1. lanthanum scandium molybdenum oxide La₂ScMoO₆ in P2₁/c, no. 14: DFT (r2SCAN) largest atomic magnetic moment 1.48 Bohr magnetons, magnetic polarization J 0.00 T, energy by which FM order is favored over the best competing order -163 meV per magnetic atom
2. calcium bromide iodide in F4̄3m, no. 216: r2SCAN+rVV10 magnetic moment 0.00 μB/atom
3. lutetium bismuth fluoride LuBiF₆ in P6̄, no. 174: hybrid DFT (HSE06) E_f -3.31 eV per atom
4. uranium(II) oxide in P6₃/mmc, no. 194: DFT (r2SCAN) calculated band-gap energy 0.00 eV
5. Mn5O8 in R-3m: DFT (r2SCAN) (remark: the magnetic order is undecided) largest atomic magnetic moment 4.01 Bohr magnetons, magnetic polarization J 0.56 T, absolute DOS spin polarization at EF 100 %, energy by which FM order is favored over the best competing order -70.3 meV per magnetic atom; vs lab value: Mn5O8 (C2/m): ordered moment 3.8 μB (for Mn, 9 K, neutron powder diffraction)
6. tungsten iron boride W₂FeB₂ in Immm, no. 71: DFT (r2SCAN) (remark: the magnetic order is undecided) largest atomic magnetic moment 1.61 Bohr magnetons, magnetic polarization J 0.00 T, absolute DOS spin polarization at EF 0.0 %, energy by which FM order is favored over the best competing order -2 meV per magnetic atom
7. beta-strontium disilicide: DFT (r2SCAN) crystal density 3.49 g/cm³, E_hull (compound itself excluded from the hull) 11 meV/atom, crystal binding energy relative to isolated atoms 4.12 eV per atom, Fermi-level density of states 0.28 per eV per atom; vs lab value: density 3.51 g/cm³ (α-ThSi2 type, high-pressure high-temperature synthesised form, X-ray diffraction)
8. strontium pernitride in I4/mmm, no. 139: DFT (PBE) crystal density 4.13 g/cm³, E_hull (compound itself excluded from the hull) 10 meV/atom, crystal binding energy relative to isolated atoms 4.53 eV per atom, Fermi-level density of states 0.51 per eV per atom